Within HSE06 hybrid DFT, Pd3Pt in #65 is found to have a theoretical energy gap of 0.00 eV.
CoGeHf2 in #11 was studied in HISS, where its theoretical energy gap equals 0.00 eV.
Nb4Se8Te2Ti in #156 was studied in HSE06 hybrid DFT, where its theoretical energy gap equals 0.00 eV.
Al4AsInSb4 in #44 (same cell size and shape as GaAl4AsSb4) was studied in B3LYP, where its theoretical energy gap equals 2.10 eV.
Within DFT-LDA, ClPPt2Sb2 in #4 is found to have a theoretical energy gap of 0.00 eV.
Within HSE06 hybrid DFT, Ir3Se2Te4 in #12 ([100] axis strained uniaxially by -1.5%) is found to have a theoretical energy gap of 0.00 eV.
Al3Au3ScZr2 in #38 (-1% (001) biaxial strain) was studied in r2SCAN meta-GGA, where its theoretical energy gap equals 0.00 eV.
NaBaCoH6 in F-43m was studied in M05, where its theoretical energy gap equals 4.82 eV.
Within HSE06 hybrid DFT, K2O4PTl in #44 (-0.75% (001) biaxial strain) is found to have a theoretical energy gap of 5.05 eV.
CsRbH2 in P4/mmm (+2.4% biaxial strain in the (110) plane, other dimensions held) was studied in HSE06@PBE, where its theoretical energy gap equals 3.39 eV.
MgGeO3 (magnesium metagermanate) in #11 (+3% [010] uniaxial strain, lateral dimensions fixed) was studied in rev-vdW-DF2, where its theoretical energy gap equals 2.75 eV. Experiment gives unstrained MgGeO3 (Pbca) an optical gap of 5.68 eV (polycrystal, 295 K, diffuse reflectance).
Co4FeNi12Pt in #2 ([100] axis strained uniaxially by +2%) was studied in GAM, where its theoretical energy gap equals 0.00 eV.
Within HSE06 hybrid DFT, Cu3Au-type Pd3Sn (-1.5% (111) biaxial strain) is found to have a theoretical energy gap of 0.00 eV.
Pd6Te in #166 was studied in rev-vdW-DF2, where its theoretical energy gap equals 0.00 eV.
Within MS2, Hg5Sn3 in #123 is found to have a theoretical energy gap of 0.00 eV.
In2NiPd in #47 (P4/mmm ordered phase) was studied in DFT (PBEsol), where its theoretical energy gap equals 0.00 eV.
Within HSE06 hybrid DFT, ZrHf4Co in P4/mmm (-1.2% uniaxial strain along [001]) is found to have a theoretical energy gap of 0.00 eV.
N in P63/mmc (at 0.5 GPa) was studied in DFT-LDA, where its theoretical energy gap equals 6.00 eV. Experimentally, N2 (Pa-3) has an optical gap of 8.5 eV (film, 6 K, VUV absorption).
Within HSE06 hybrid DFT, Ba2Sc3GaO8 in P3 is found to have a theoretical energy gap of 4.78 eV.
HgNiSn2U2 in #187 was studied in SOGGA11, where its theoretical energy gap equals 0.00 eV.
Within HSEsol, InScSe3 in #160 (same cell size and shape as YInSe3) is found to have a theoretical energy gap of 1.40 eV.
Within r2SCAN meta-GGA, WRuCu in I4mm (+1% biaxial strain in the (110) plane) is found to have a theoretical energy gap of 0.00 eV.
Within HSE12, HgPbS2 in #156 is found to have a theoretical energy gap of 1.61 eV.
Within HSE06 hybrid DFT, BaCoP2V in #119 (remark: doubtful) is found to have a theoretical energy gap of 0.00 eV.
C2SSbZr4 in #187 was studied in TM, where its theoretical energy gap equals 0.00 eV.
AuCl3 in P21/c (at 4 GPa) was studied in GW (G0W0@r2SCAN), where its theoretical energy gap equals 2.73 eV.
Cr2NbW in #225 was studied in DFT (PBEsol), where its theoretical energy gap equals 0.00 eV.
Within r2SCAN meta-GGA, Rh5Cu2 in Immm (+2.4% uniaxial strain along [001], other dimensions held) is found to have a theoretical energy gap of 0.00 eV.
Ag3BrSe3Te in #160 was studied in ωB97X, where its theoretical energy gap equals 6.05 eV.
Within DFT-LDA, Al3CoSi2Y3 in #189 (+3% shear deformation between [0001] and [1-100]) is found to have a theoretical energy gap of 0.00 eV.
Co3Cu5Pt4 in #156 ([11-20] axis strained uniaxially by +1.5%) was studied in HISS, where its theoretical energy gap equals 0.00 eV.
Within DFT (PBEsol), Ag2SnSbSe4 in P2/m (-3.6% biaxial strain in the (001) plane) is found to have a theoretical energy gap of 0.00 eV.